Computed values

With LDA, we obtain for a sheet of ZrO2 a CBM depth below vacuum of 3.62 eV.

Calculations on rhombohedral Bi1 In1 Zn6 (space group R-3m) with LDA yield a density of states within about 0.2 eV of the Fermi energy of 0.368 states/eV per atom.

Calculations on tetragonal Hf1 O8 Si3 (space group P-4m2) (at 12 gigapascals) with PBE yield a cell parameter a of 3.567 Å, a lattice constant c of 9.089 Å, a mass per unit volume of 5.610 g/cm³, an average nearest-neighbor distance of 1.771 Å and an average nearest-neighbor distance at the 4-coordinate Hf site of 1.939 Å.

With PBEsol, we obtain for o-LiMnO2 a highest spin moment of any atom of 3.378 μ_B. As measured, it has an ordered moment of 3.69 μB (for Mn, at 11 K, by neutron diffraction, on a powder).

Calculations on RbInS2 (space group I-42d) with GW (G0W0@PBE) yield a calculated min. direct gap of 3.191 eV.

Calculations on cubic In1 Nd4 Ni1 (space group F-43m) with PBE yield a volume per atom of 28.6 Å3/atom.

Calculations on orthorhombic N4 Ti1 V2 W1 (space group Pmm2) (+1.6% (001) biaxial strain, out-of-plane dimension fixed) with PBE yield an average nearest-neighbor distance of 2.124 Å, a minimum distance from W to its nearest neighbors of 2.102 Å and a maximum first-shell bond length around tungsten of 2.145 Å.

With r2SCAN, we obtain for monoclinic O8 Si1 Zr3 (space group P2/m) (at 10 gigapascals) a conduction-band effective mass of 0.73 m_0.

Calculations on trigonal Ge6 Si5 Zr1 (space group P3m1) with r2SCAN (remark: doubtful: the gap is so narrow that the bands may be inverted) yield a conduction-band effective mass of 1.10 m_0.

With MACE-MPA-0 (machine-learned potential), we obtain for monoclinic Ga1 In1 N4 Sc2 (space group Pm) a ΔH_f of -0.94 eV/atom.

With PBE0, we obtain for monoclinic Cu2 S3 Sc2 Se1 (space group C2) (ε_[100] = -2%, uniaxial) a calculated min. direct gap of 3.039 eV.

Calculations on monoclinic Ge2 Ni3 Pt1 Si2 (space group Pm) (+3.6% (100) biaxial strain, out-of-plane dimension fixed) with PBEsol yield a calculated band gap of 0.00 eV.

With PBE, we obtain for trigonal Fe8 Hf3 W1 (space group P3m1) a calculated band gap of 0.00 eV.

With PBE, we obtain for rhombohedral Al1 Ga3 O6 (space group R3) (+4.5% (0001) biaxial strain, out-of-plane dimension fixed) a calculated band gap of 2.01 eV. In the lab, Al0.5Ga1.5O3 (alloy, monoclinic beta, C2/m) shows a band gap of 5.15 eV (film, XPS energy loss onset).

With PBE, we obtain for monoclinic Ag1 Al1 O8 W2 (space group C2/c) a reciprocal of the direction-averaged inverse hole effective mass of 1.848 m_0.

Calculations on AuO2F6 (space group P-1) (-2% uniaxial strain along [100]) with rev-vdW-DF2 yield a volume per atom of 12.9 Å3/atom. Experiment gives unstrained AuO2F6 (P-1) a volume of 13.27 Å³/atom (diffraction).